Computed values

According to GGA-PBE, Ho3Al2 in P42/mnm has a V/N of 25.4 Å³/atom. According to r2SCAN meta-GGA, Dy2CO in No. 166 has a V/N of 15.2 Å³/atom. According to r2SCAN meta-GGA, Li2OsF6 in No. 136 has a V/N of 10.9 Å³/atom. At the r2SCAN+U level, SrLaNiRuO4 in No. 119 shows a V/N of 13.7 Å³/atom. At the r2SCAN meta-GGA level, CaIrIn4 in Pmma shows a V/N of 23.2 Å³/atom. At the r2SCAN meta-GGA level, Li3AlF6 in No. 14 shows a V/N of 9.1 Å³/atom. At the r2SCAN meta-GGA level, Zn2NCl in No. 33 shows a V/N of 16.9 Å³/atom. According to r2SCAN meta-GGA, TaW6Ge in No. 123 (without spin polarization) has a V/N of 16.0 Å³/atom. At the r2SCAN meta-GGA level, HfPdAu in No. 129 shows a V/N of 17.6 Å³/atom. According to r2SCAN+D4, Cl4O7 in No. 1 has a V/N of 17.9 Å³/atom. At the r2SCAN+rVV10 level, V4O4Cl in No. 59 shows a V/N of 11.8 Å³/atom. At the r2SCAN+rVV10 level, Rb2PdS2 in No. 71 shows a V/N of 25.9 Å³/atom. According to GGA-PBE, AgRuF8 in No. 10 has a V/N of 16.3 Å³/atom. At the r2SCAN+U level, K2NaNiF6 in No. 139 shows a V/N of 13.6 Å³/atom. At the r2SCAN+rVV10 level, NiCoO(PO4) in No. 15 shows a V/N of 10.0 Å³/atom. At the r2SCAN+rVV10 level, KSiO(OH)3 in No. 146 shows a V/N of 11.4 Å³/atom. According to r2SCAN+rVV10, K2TiN2 in No. 72 (without spin polarization) has a V/N of 18.1 Å³/atom. At the r2SCAN meta-GGA level, HoTiSi in No. 129 shows a V/N of 20.3 Å³/atom. According to r2SCAN+U, tavorite-type Fe(SO4)(OH) has a V/N of 11.0 Å³/atom. At the r2SCAN+rVV10 level, KScSe2 in No. 166 shows a V/N of 25.7 Å³/atom. At the r2SCAN+U+rVV10 level, K3NaFeCl6 in No. 11 shows a V/N of 41.2 Å³/atom. Measurements on K3NaFeCl6 (R-3c) find a volume of 25.66 Å³/atom (84 K, diffraction). According to r2SCAN+D4, molybdenite (MoS2) in No. 194 has a V/N of 18.2 Å³/atom. As measured, it has a volume of 17.73 Å³/atom (diffraction). At the HSE06 hybrid DFT level, Ag2SiP2 in No. 122 shows a V/N of 18.4 Å³/atom. According to r2SCAN+rVV10, paratellurite (TeO2) has a V/N of 14.6 Å³/atom. As measured, it has a volume of 14.70 Å³/atom (diffraction).